Computed values

[r²SCAN] ZrPdSi (space group P-62m): calculated bandgap energy = 0.0 eV
[HSE06] RbSc2TlSe4 (space group P-6m2): calculated bandgap energy = 1.9 eV
[PBEsol] Hf2ZrVN4 (space group Pmmm), at 6 GPa: calculated bandgap energy = 0.0 eV
[HSE06] Ga2B4As3Sb3 (space group P3m1): calculated bandgap energy = 0.9 eV
[r²SCAN] KYbSe2 (space group P63/mmc) (remark: 4f levels left out): calculated bandgap energy = 2.4 eV
[HSE06] CsPrS2 (space group R-3m), under 1 GPa: calculated bandgap energy = 0.0 eV
[B1WC] LaScO3 (space group Imma): calculated bandgap energy = 5.4 eV; vs expt.: LaScO3 (Pnma): band gap = 6.0 eV (onset of optical conductivity)
[r²SCAN] Sn4SiCGe4 (space group P1) (remark: doubtful: the gap is so narrow that the bands may be crossed or inverted): calculated bandgap energy = 0.0 eV
[rev-vdW-DF2] trigonal Se, applied [0001]–[1-100] shear of +2.25% (remark: doubtful: it relaxed to a cell whose proportions differ from the given one's by over 8%): calculated bandgap energy = 0.4 eV; vs expt.: unstrained Se (grey (trigonal), P3121): band gap = 1.8 eV
[PBEsol+DMFT] V2Al (space group I4/mmm): calculated bandgap energy = 0.0 eV
[HSE12s] HfFe2Pd9 (space group P4/mmm), (110) biaxial strain, ε = +2%: calculated bandgap energy = 0.0 eV
[r2SCANh] Ga2Se2Te (space group I41md), +0.75% biaxial strain in the (001) plane: calculated bandgap energy = 2.7 eV